Computed values

r2SCAN meta-GGA gives the Cu<sub>Zn</sub> defect (site 3 of 4) in ordered ZnS<sub>0.5</sub>Se<sub>0.5</sub> in Pmc2<sub>1</sub> (1 in 16) an a-axis lattice constant of 3.868 Å, a b of 6.774 Å, a c-axis lattice parameter of 12.80 Å, a ⟨d⟩ from the doped site to its 4 NNs of 2.363 Å and a change in average atomic volume of -0.758 %.

r2SCAN meta-GGA gives the Ga<sub>Sn</sub> defect in ordered HfSn<sub>0.5</sub>Ge<sub>0.5</sub>O<sub>4</sub> in Pm (1 in 4) an a-axis lattice constant of 4.694 Å, a b of 3.130 Å, a c-axis lattice parameter of 9.417 Å, a ⟨d⟩ from the doped site to its 6 NNs of 1.999 Å and a change in average atomic volume of -0.831 %.

r2SCAN meta-GGA predicts that the In<sub>Fe</sub> defect in L21 Co<sub>2</sub>FeSi (1 in 8) has an a-axis lattice constant of 5.636 Å, a ⟨d⟩ from the doped site to its 8 NNs of 2.525 Å and a change in average atomic volume of 1.950 %.

DFT (PBEsol) predicts that KAg<sub>3</sub>CdC<sub>6</sub>N<sub>6</sub> in P312 has an a-axis lattice constant of 6.754 Å and a c-axis lattice parameter of 8.389 Å.

r2SCAN meta-GGA gives NiCu6 in P-1 an a-axis lattice constant of 2.523 Å, a b of 4.353 Å, a c-axis lattice parameter of 7.527 Å, a density of 9.272 g/cc, a nearest-neighbor distance averaged over all atoms of 2.496 Å and a mean interatomic distance between nickel and its 12 nearest neighbouring atoms of 2.503 Å.

r2SCAN meta-GGA predicts that the Ni<sub>Co</sub> defect (site 3 of 3) in RuCo<sub>5</sub>Al<sub>6</sub> in Cmmm (5% Ni) has an a-axis lattice constant of 4.034 Å, a b of 12.11 Å, a c-axis lattice parameter of 5.723 Å, a ⟨d⟩ from the doped site to its 14 NNs of 2.645 Å and a change in average atomic volume of 0.121 %.

r2SCAN meta-GGA gives the S<sub>O</sub> defect (2-fold site) in NiZnGeO<sub>4</sub> in Cmcm (1 in 16) (remark: not the ground state) an a-axis lattice constant of 5.750 Å, a b of 8.808 Å, a c-axis lattice parameter of 6.186 Å, an average distance from the impurity site to its closest neighbour of 2.173 Å and a change in average atomic volume of 4.135 %.

When BaSi2 (Pnma) is measured, a = 8.92, b = 6.75, c = 11.57 Å (diffraction, on the paper's own axes). DFT (PBEsol) gives BaSi<sub>2</sub> in Pnma an a-axis lattice constant of 8.862 Å, a b of 6.620 Å and a c-axis lattice parameter of 11.35 Å.